r²SCAN predicts that Fe3Si(110) surface (space group Pm-3n) has a work function of 4.5 eV.
r²SCAN gives ZnSnO2 (space group C2/m) a volume of 15 Å³/atom.
r²SCAN predicts that CuSi2O5 (space group Pnnm) has a shear modulus of 28 GPa and a Young's modulus of 65 GPa.
r²SCAN gives Bi3Nb3TeO14 (space group R3) a formation energy of -2.0 eV/atom.
r²SCAN predicts that Au2SbAsTe2 (space group P21/c) has a bulk modulus of 26 GPa.
r²SCANh predicts that K2CdSiTe4 (space group I-42m) has an electronic permittivity of 5.73, a lowest optical vibration at Γ of 47 cm⁻¹ and a highest vibration at Γ, with the longitudinal shift of 367 cm⁻¹.
r²SCAN+rVV10 predicts that Sn3AsTe2 (space group P-3m1) has a formation energy of -0.2 eV/atom.
r²SCAN with independent particles and G0W0's gap, at long wavelengths predicts that AlSb has a long-wave birefringence by independent particles of 0.000 and a long-wave refractive index by independent particles of 3.09. As measured, it has a refractive index of 3.3 (cubic, at 1058 nm).
r²SCAN gives KNdF4 (space group P-6) a volume of 15 Å³/atom.
PBEsol predicts that Sc4Nb4MoC4N5 (space group P-3m1) has a shear modulus of 190 GPa and a Young's modulus of 462 GPa.
r²SCAN+U predicts that V2W2O11 (space group P-1) (spin polarisation off) has a formation energy of -2.2 eV/atom.
PBE0 predicts that Sr2Ta2O7 (space group Fd-3m) has a theoretical band gap of 3.9 eV. Measurements on Sr2Ta2O7 (Cmcm) find a band gap of 4.6 eV.